DFT results

* Cs4Rb4ZnHgBi4 (C2/m), at 1 GPa: DD-RSH-CAM calculated band gap Eg 1.48 eV
* C24H56BiI9N4 (P-1), +3% uniaxial strain along [010]: HISS calculated band gap Eg 3.13 eV; vs expt.: unstrained C24H56BiI9N4 (P-1): optical gap 1.58 eV (absorption onset)
* half-Heusler titanium cobalt antimonide (F4̄3m): GW (G0W0@PBE) calculated band gap Eg 1.44 eV
* Ga₅In₃P₇Sb (Pm): mBEEF calculated band gap Eg 0.00 eV
* Rb3FeO4 (I4/mmm): HSE06 calculated band gap Eg 1.20 eV
* PtHfO₄ (Cmmm), input structure: Cmmm, No. 65: HSE06+D3 calculated band gap Eg 2.21 eV
* Li3CrH6 (C2/m): PBEsol+SOC calculated band gap Eg 1.77 eV
* BiSc₅Se₄ (Immm), under biaxial strain of -1% in the (001) plane: PBEsol calculated band gap Eg 0.00 eV
* barium yttrium niobate (Fm3̄m), under biaxial strain of +2.4% in the (001) plane: r2SCAN calculated band gap Eg 3.35 eV; vs expt.: unstrained Ba2YNbO6 (Fm-3m): band gap 3.8 eV (powder, diffuse reflectance)
* tetragonal barium tungsten oxide: r2SCAN calculated band gap Eg 5.14 eV
* TiPtAg2 (P21/m): HSE06 calculated band gap Eg 0.00 eV
* Ga₄CO₄ (Cmc2₁): HSE06@PBE calculated band gap Eg 4.20 eV
* Sn₃STe₂ (Cm): N12 (remark: doubtful: the gap is so narrow that the bands may be crossed or inverted) calculated band gap Eg 0.14 eV
* Cd₃MgSe₃Te (Pmm2): SCAN calculated band gap Eg 0.00 eV
* trirutile-type magnesium ditantalate, uniaxial [110] strain of +3%: r2SCAN calculated band gap Eg 3.32 eV; vs expt.: MgTa2O6 (P42/mnm): optical gap 4.28 eV (at an unstated temperature, from the absorption edge in transmission, on a single crystal)
* SrCaMgPAs (Cmc21): r2SCAN calculated band gap Eg 1.53 eV
* Rb2LiAuH6 (I4/mmm), -1% uniaxial strain along [100]: HSE06 calculated band gap Eg 3.61 eV
* Al₂GaSc₃N₆ (Cm), uniaxial [001] strain of -0.8%: HSE06 calculated band gap Eg 3.48 eV
* AlGa₇Te₂Se₆ (P3m1): HSE06+D3(BJ) calculated band gap Eg 1.51 eV
* WNb₂TaSe₈ (P6̄m2): HSE06 calculated band gap Eg 0.00 eV
* C₃₁H₁₉N₃ (Cc): HSE06+D3(BJ) calculated band gap Eg 3.15 eV
* Bi₂CuAuBa₂ (P6̄m2), at 6 GPa: HSEsol calculated band gap Eg 0.00 eV
* Pt2In3 (P-3m1), -4.5% uniaxial strain along [0001]: HSE06 calculated band gap Eg 0.00 eV
* SnZr₂S₂Se₄ (P3m1), at the lattice parameters of Zr₂TiS₂Se₄: HSE03 calculated band gap Eg 0.46 eV